r2SCAN+rVV10 run on 6H-RbMgCl3 (space group P63/mmc) finished: mean atomic volume = 25.0 Å^3/atom [experiment: volume = 25.54 Å³/atom (diffraction)]
r2SCAN+U run on Cs₂KV₃F₁₂ (space group #2) finished: band gap pressure coefficient = -40.8 meV/GPa, computed band gap volume deformation potential = 1.21 eV, computed direct-gap volume deformation potential aV = 1.20 eV, logarithmic volume derivative of the magnetic moment = 0.01, inverse volume compressibility = 29.7 GPa